DFT results

With GGA-PBEsol, we obtain for CdZn2O3 (space group P63mc) a bulk modulus of 125 GPa.

With GGA-PBE, we obtain for ZrTaGe2 (space group Pmmm) a formation energy of -0.31 eV per atom.

With GGA-PBEsol, we obtain for a freestanding sheet of tantalum disulfide (TaS2) a lattice constant a of 3.328 Å, a mean distance to the nearest neighbour of 2.459 Å and a height between the outermost atoms of 3.068 Å.

Calculations on orthorhombic LaYHf2O7 (space group Imma) ((100) plane strained biaxially by -1%) with PBE0@PBE yield a calculated smallest direct gap of 6.205 eV.

Calculations on hexagonal NaGaS2 (space group P-6m2) with PBE+D3(BJ) yield a volume of 24.1 Å³ per atom.

Calculations on Ga4PbSi (space group R3m) (+1% uniaxial strain along [0001]) with GGA-PBEsol yield a mean transverse strain of -0.359 %.

Calculations on Na2HCl (space group R-3m) with PBEsol+D3(BJ) (remark: without LO-TO splitting) yield a highest zone-center phonon of 698 cm⁻¹.

With HSE06@PBE, we obtain for rhombohedral KNbS3 (space group R3m) (-1.5% uniaxial deformation along [0001]) a calculated band gap of 1.39 eV.

With SevenNet-0 (machine-learned potential), we obtain for hexagonal TaVN2 (space group P-6) a bulk modulus of 266 GPa.

With PBE+D3(BJ), we obtain for HfZrBr8 (space group P2) (remark: doubtful) a hole mass (harmonic mean over directions) of 1.310 m_e.

Calculations on HgZnSTe (space group P3m1) (+1.5% biaxial strain in the (0001) plane, other dimensions held) with revPBE yield an energy relative to the unstrained cell of 4.441 meV/atom and a mean in-plane stress, positive in tension of 1.482 GPa.

With TPSS, we obtain for trigonal CoNi2Ge6 (space group P-3m1) a density of states within about 0.2 eV of the Fermi level of 0.371 states/eV per atom.

Calculations on rhombohedral Ti4WC5 (space group R-3m) (+1% uniaxial deformation along [0001]) with GGA-PBEsol yield a lattice constant a of 3.030 Å, a lattice constant c of 37.75 Å, a density of 7.226 g/cm³, a mean distance to the nearest neighbour of 2.148 Å, a shortest distance from Ti to its first shell of neighbours of 2.139 Å and a longest distance from Ti to its first shell of neighbours of 2.166 Å.

Calculations on InGaSe2Te (space group R3m) with PBE+D3(BJ) yield a density of states within about 0.2 eV of the Fermi level of 0.260 states/eV per atom.

With GGA-PBE, we obtain for a freestanding sheet of BiSbSeTe2 a calculated smallest direct gap of 1.052 eV.

With CHGNet 0.3.0 (machine-learned potential), we obtain for cubic FeCoAgPb (space group F-43m) (under 12 GPa) a volume of 15.4 Å³ per atom.

Calculations on rock-salt VN (space group Fm-3m) with GGA-PBE (remark: without LO-TO splitting) yield a highest zone-center phonon of 358 cm⁻¹.

Calculations on rhombohedral LuGaO3 (space group R3c) with GGA-PBE yield a lowest optical phonon at the zone centre (negative if imaginary) of 120.0 cm⁻¹.

With DFT-LDA, we obtain for moschelite (mercurous iodide) (under 1 GPa) an electron effective mass of 0.17 electron masses.

Calculations on Ba2SrHf3O9 (space group P4/mmm) with PW91 (remark: without LO-TO splitting) yield a highest zone-center phonon of 758 cm⁻¹.

Calculations on Mn2Fe4HgGe (space group R-3m) with GGA-PBE (remark: not the ground state) yield a magnetic moment of 1.43 μB per atom.

With GFN1-xTB (tight binding), we obtain for AgI (space group F-43m) (+1.5% biaxial strain in the (001) plane) a calculated smallest direct gap of 2.626 eV. In the lab, unstrained AgI (zincblende, F-43m) shows a band gap of 2.8 eV.

Calculations on wurtzite gallium phosphide (space group P63mc) (+0.8% uniaxial deformation along [11-20]) with GGA-PBEsol yield a lattice constant a of 3.832 Å, a lattice constant c of 6.308 Å, a density of 4.149 g/cm³, a mean distance to the nearest neighbour of 2.351 Å, a shortest distance from P to its first shell of neighbours of 2.351 Å and a longest distance from P to its first shell of neighbours of 2.362 Å. In the lab, GaP (P63mc) shows a = 3.842, c = 6.335 Å (nanostructure, synchrotron X-ray diffraction). In the lab, unstrained GaP (F-43m) shows a density of 4.13 g/cm³ (theoretical density).

Calculations on tetragonal Hg2SSe (space group P4/nmm) with SevenNet-l3i5 (machine-learned potential) yield an elastic constant C44 of 18.33 GPa.

With PET-OMat-S (machine-learned potential), we obtain for trigonal PtNiCu3 (space group P3m1) a lowest optical phonon at the zone centre (negative if imaginary) of 72.95 cm⁻¹.

Calculations on orthorhombic Cu4Mn4PAs3 (space group Amm2) with GGA-PBEsol (remark: not the ground state) yield a lattice constant c of 12.69 Å, a density of 7.750 g/cm³ and a mean distance to the nearest neighbour of 2.369 Å.

Calculations on monoclinic MgCdZn2O4 (space group Pm) (+1.2% uniaxial deformation along [010]) with GGA-PBE yield a lattice constant a of 5.424 Å, a lattice constant b of 3.401 Å, a lattice constant c of 5.838 Å, a density of 5.111 g/cm³, a mean distance to the nearest neighbour of 2.021 Å and a shortest distance from Mg to its first shell of neighbours of 1.966 Å.

With PET-OMat-S (machine-learned potential), we obtain for Co3Ir2Si10 (space group R-3m) a shear modulus (Hill average) of 51.04 GPa and a Young's modulus (Hill average) of 137.7 GPa.

With HSE, we obtain for a freestanding sheet of SnGeSe2 (remark: doubtful) an electron affinity of 3.58 eV.

Calculations on zinc blende indium arsenide (space group F-43m) ((001) plane strained biaxially by -2.4%) with GFN1-xTB (tight binding) (remark: without LO-TO splitting) yield a highest zone-center phonon of 237 cm⁻¹. In experiments on unstrained InAs (F-43m), the highest zone-centre phonon is 215 cm⁻¹ (polycrystal, far-infrared reflectivity).

Calculations on CdPbO2 (space group P21/m) with HSE yield a calculated smallest direct gap of 1.865 eV.

With WC, we obtain for cubic vanadium (V) (space group Im-3m) (under 6 GPa) a calculated band gap of 0.00 eV. In experiments on V (Im-3m) at ambient pressure, the band gap is 0 eV (a metal, no gap).